Calculated properties

* BaAgH3 in Pm-3m: anisotropic Eliashberg theory in PBEsol anisotropic Eliashberg T_c 5.1 K
* SbS2 in #12: hybrid DFT (HSE06) calculated direct band gap 1.35 eV
* L12 NbIr3: PET-OMAD, quasi-harmonic to first order (on a structure that the potential relaxed and DFT didn't) direction-averaged linear CTE at room temperature (MLIP) 6.8 10⁻⁶/K, mean α_L (ML potential, 300–1000 K) 7.0 10⁻⁶/K, average Grüneisen parameter at room temperature from a machine-learning potential 2.36, axial thermal expansivity along a at room temperature using a machine-learned force field 6.8 10⁻⁶/K, α_b (300 K, MLIP) 6.8 10⁻⁶/K, α_c (300 K, MLIP) 6.8 10⁻⁶/K
* L12 ScGa3: DFT-PBEsol ω_log 16.9 meV, λ_L (clean limit) 35 nm, ξ_0 (clean limit) 441 nm, spread of SC gap Δ(k) over the FS 13 %, electron–phonon coupling constant times mean square phonon energy 218 meV²
* TiV2Re in #225: DFT (r2SCAN) transport spin polarization (negative if minority spins dominate) 1 %, smallest unscreened plasma frequency for any polarisation direction 6.20 eV, largest plasma energy ħω_p along any direction 6.20 eV, ρλ product 6.4 10⁻¹⁶ Ω m², ρλ along the best axis 6.4 10⁻¹⁶ Ω m², resistivity–mean free path product along the least favorable axis 6.4 10⁻¹⁶ Ω m²
* BaTeO3 in #160: DFT-PBE volume per atom 19.3 Å³ per atom; vs expt.: BaTeO3 (P21/m): volume = 18.76 Å³/atom (diffraction)
* SnClF in #11: r²SCAN+rVV10 frequency of the highest optical mode at q = 0 neglecting LO–TO splitting 333 cm^-1, position of the strongest Raman peak between 120 and 400 cm⁻¹ 259 cm^-1, Raman scattering efficiency of the strongest peak in the 120–400 cm⁻¹ range 847.6 10⁻⁹ per cm and steradian, Raman efficiency summed over all non-longitudinal modes between 120 and 400 cm⁻¹ 1311.2 10⁻⁹ per cm and steradian, area of the dominant Raman band in the 120–400 cm⁻¹ window normalised to the whole-spectrum area 61 %
* K4LiNb3O10 in #8: hybrid DFT (HSE06) calculated direct band gap 4.42 eV
* BiOAt in #166: r²SCAN+rVV10 mass per unit volume 9.12 g/cm3, ΔE vs. competing phases 126 meV per atom
* CaRh2B2 in #70: DFT (r2SCAN) bulk resistivity at room temperature 38.8 uOhm cm
* PtSnTe in #29: DFT (r2SCAN) volume per atom 23.4 Å³ per atom
* Ba2TiSnO6 in R-3m: r²SCAN with independent particles and G0W0's gap IPA optical dielectric constant 4.38, Abbe value 28.7, spread in the absorption edge across light polarizations 0.13 eV, absorption coefficient at 230 nm 23.34 per μm
* Hg3S2I2 in #74: r²SCAN+rVV10 pressure derivative of the average refractive index (dn/dP) 44.58 10⁻³ per GPa, highest photoelastic stress coefficient 146.24 per TPa, max. AOFM for longitudinal acoustic waves 157.4 10⁻¹⁵ s³/kg, largest Brillouin scattering figure of merit n⁷p²/ρv 1414.4 10⁻⁹ m² s/kg
* PrMgPdZn3 in R3m: PBEsol, quasi-harmonic to first order direction-averaged linear CTE at room temperature from PBEsol 17.8 10⁻⁶/K, average α_L (PBEsol, 300–1000 K) 18.4 10⁻⁶/K, thermodynamic Gruneisen parameter γ_th from PBEsol at room temperature 2.02, (∂P/∂T)_V at room temperature from PBEsol 4.56 MPa/K
* CdMo6Se8 in R-3: DFT (r2SCAN) solar absorptivity of a planar surface 60 %, plasmonic FOM (−Re ε/Im ε) at 633 nm 0.00, R(633 nm) 43 %, luminous transmittance in daylight (10 nm film) 28 %, reflectivity difference ΔR between polarisations at λ = 633 nm 1 points, median-to-maximum ratio of the plasma frequencies along the three principal axes 0.97
* ordered Ge0.5Si0.5 in #164, temperature: 300: Boltzmann equation in PET-MAD, on a structure that the potential relaxed and DFT didn't average κ_L at room temperature (MLIP, BTE) 38.50 W m⁻¹ K⁻¹, lattice thermal conductivity along the most conductive direction at room temperature from the Boltzmann transport equation with a machine-learned potential 47.04 W m⁻¹ K⁻¹, min. principal κ_L (300 K, BTE, MLIP) 21.44 W m⁻¹ K⁻¹, ratio of κ_L along the most conductive direction to that along the least conductive at room temperature (Boltzmann transport, ML interatomic potential) 2.19, direction-averaged LTC in the isotopically pure limit at room temperature (MLP-based phonon BTE) 42.24 W m⁻¹ K⁻¹, mean frequency-normalised phonon linewidth at room temperature from MLIP-based Boltzmann transport 0.4 %
* MgPdGa in #62: phonons alone in r²SCAN, at 300 K electron mean free path λ at room temperature (r2SCAN) 11.4 nm
* LuPtP in #187: DFT (r2SCAN) net spin moment 0.00 Bohr magnetons per atom
* KAgTe in #194: r²SCAN+rVV10 mass per unit volume 4.96 g/cm3, ΔE vs. competing phases -40 meV per atom
* alpha-CdP2: r²SCAN+rVV10 total (electronic + ionic) dielectric constant 10.5
* Pb3MgNb2O9 in #164: DFT (r2SCAN) electronic dielectric constant 6.07, lowest zone-centre optical mode frequency -105 cm^-1, highest zone-centre vibrational frequency including the LO shift 831 cm^-1; vs expt.: Pb3MgNb2O9 (cubic perovskite (average), B-site disordered relaxor, Pm-3m): electronic permittivity = 5.83 (single crystal, fit of IR reflectivity)
* ZrZnGaAl in #139: DFT (r2SCAN) net spin moment 0.00 Bohr magnetons per atom
* Se2S in #5: rev-vdW-DF2 mass per unit volume 4.29 g/cm3, ΔE vs. competing phases 29 meV per atom
* Li3Ge in #225: DFT-PBEsol ω_log 18.0 meV, λ_L (clean limit) 40 nm, ξ_0 (clean limit) 1074 nm, electron–phonon coupling constant times mean square phonon energy 336 meV²